First-principles data

β-HgS (F-43m), -3.6% uniaxial strain along [111] by r²SCAN-L -> atomic volume 26 Å³ per atom [measured: unstrained HgS (F-43m): volume 25.05 Å³/atom (diffraction)]